Simulation summary

When ZnRuTi2 (P4/mmm) (-2% [001] uniaxial strain) is calculated with r2SCAN meta-GGA, the lowest zone-centre optic mode frequency (negative when imaginary) is 159.8 cm^-1. When InNi3 (P6_3/mmc) (-2.4% [1-100] uniaxial strain) is calculated with r2SCAN meta-GGA, the average transverse strain is 0.810 %. When VNO2F6 (Cmmm) is calculated with DSH, the calculated direct band gap is 8.242 eV. When Cr2VSiC4 (P3m1) is calculated with MACE-MPA-0 (machine-learned potential) (remark: without LO-TO splitting), the highest Γ-point phonon frequency is 633 cm^-1. We ran TASK on Sn2CdI6 (C2/m) (-1% [100] uniaxial strain) and found that its calculated VBM–CBM gap is 2.50 eV. When MoW2B6 (R-3m) is calculated with HSE06 hybrid DFT, the calculated VBM–CBM gap is 0.00 eV. We ran PET-OMAD-S (machine-learned potential) on TlNaSe2S (Cm) (remark: doubtful: it relaxed to a cell whose proportions differ from the given one's by over 8%; without LO-TO splitting) and found that its highest Γ-point phonon frequency is 312 cm^-1. We ran AM05 on V2MoAu (P4/mmm) and found that its DOS near EF (about ±0.2 eV) is 1.107 states/eV per atom and its Fermi velocity averaged over the Fermi surface is 2.699 10⁵ m/s. We ran PET-OMat-S+D3(BJ) (machine-learned potential) on Ca2SCl2 (R-3m) and found that its atomic volume is 25.3 Å^3/atom. We ran DFT-LDA on In3TlBr4 (Cmmm) (remark: doubtful: it includes the strain energy of another functional's geometry) and found that its heat of formation is -0.77 eV per atom. We ran PET-OMAD-S (machine-learned potential) on Zn2Cd2SeTe3 (R3m) and found that its heat of formation is -0.42 eV per atom. We ran r2SCANh on In4N2PAs (I-4) and found that its atomic volume is 20.3 Å^3/atom. We ran PET-MAD-S 1.6 (machine-learned potential) on Cd2ZnLa3 (P4/mmm) (remark: without LO-TO splitting) and found that its highest Γ-point phonon frequency is 110 cm^-1. We ran r2SCANh on CsCl-type BaTe (3 GPa) and found that its calculated VBM–CBM gap is 1.47 eV. We ran DFT (PBEsol) on LiSeAsS (Pm) and found that its Voigt–Reuss–Hill shear modulus is 22.85 GPa, its isotropic Young's modulus in the Voigt–Reuss–Hill (VRH) scheme is 56.59 GPa, its Poisson's ratio νH in the Hill approximation is 0.238, its longitudinal sound velocity vl (polycrystalline) is 4.044 km s⁻¹ and its polycrystalline shear wave velocity is 2.369 km s⁻¹. When AlGaInSb2As (Cc) is calculated with r2SCAN meta-GGA, the electron effective mass m* is 0.05 m_0. We ran r2SCAN meta-GGA on ZnCd2SeTe2 (Cmc2_1) and found that its heat of formation is -0.63 eV per atom. When Ag2B2SeTe3 (C2) (-1.5% biaxial strain in the (001) plane) is calculated with r2SCAN meta-GGA, the calculated direct band gap is 1.262 eV. When CuNaC2 (P4/mmm) (-2% equibiaxial strain in (110)) is calculated with DFT (PBEsol), the elastic strain energy is 11.62 meV atom⁻¹ and the average of the two in-plane principal stresses (tension taken as positive) is -5.770 GPa. We ran r2SCAN meta-GGA on FrK2I2Cl (Cm) and found that its atomic volume is 44.9 Å^3/atom. We ran DFT (PBEsol) on Sr3GeO (Imma) and found that its heat of formation is -1.48 eV per atom. When AgCNS (C2/c) (under +4.5% shear between [010] and [100]) is calculated with r2SCAN meta-GGA (remark: doubtful: it relaxed to a cell whose proportions differ from the given one's by over 8%; without LO-TO splitting), the highest Γ-point phonon frequency is 2186 cm^-1. In experiments on unstrained AgCNS (C2/c), the highest zone-centre phonon is 2150 cm⁻¹ (powder, Raman). When MnCoZn4 (P4/mmm) (-1% uniaxial strain along [100]) is calculated with PET-OMat-S (machine-learned potential), the lowest zone-centre optic mode frequency (negative when imaginary) is 71.30 cm^-1. When GaGe2Bi (I-42d) (in the unit cell of GaGe2Sb) is calculated with HSE06 hybrid DFT, the DOS near EF (about ±0.2 eV) is 0.022 states/eV per atom. When CaAlGa3O7 (P1) (+2% uniaxial strain along [010]) is calculated with CHGNet 0.3.0 (machine-learned potential) (remark: without LO-TO splitting), the highest Γ-point phonon frequency is 796 cm^-1. When Au2ZnIn2Se4S (Cm) is calculated with r2SCAN meta-GGA (remark: doubtful: this method may have relaxed the cell to another structure than the given one), the incompressibility is 45 GPa. When NiFeTi4 (P4/mmm) is calculated with r2SCAN meta-GGA, the a is 2.979 Å, the unit-cell parameter c is 9.614 Å, the volumetric mass density is 5.957 g/cm³ and the avg. NN distance rNN is 2.581 Å. We ran DFT-LDA on AlCu2Pt (I-4m2) and found that its DOS near EF (about ±0.2 eV) is 0.334 states/eV per atom and its Fermi velocity averaged over the Fermi surface is 7.890 10⁵ m/s. We ran r2SCAN meta-GGA on ordered Hf0.5Zr0.5O2 (Pmn2_1) and found that its static k value is 27.1. In experiments on Hf0.5Zr0.5O2 (ferroelectric orthorhombic, Pca21), the static permittivity is 40 (film, 10 nm, C-V measurement). When AlFe2 (P-3m1) is calculated with HSE06 hybrid DFT, the net magnetic moment μ is 1.76 μB/atom. When WSrO4 (P2/c) is calculated with DFT (PBEsol) (remark: doubtful), the mean phonon thermal conductivity κph at a temperature of 300 K is 1.692 W/(m K) and the mean phonon thermal conductivity κph at 300 K, excluding phonon-isotope scattering is 1.695 W/(m K). Experiment gives WSrO4 (I41/a) a thermal conductivity of 3 W/(m K) (single crystal, 298 K). When Al3GaP3Sb (Cm) (4 GPa) is calculated with PET-OMat-S (machine-learned potential), the atomic volume is 21.8 Å^3/atom.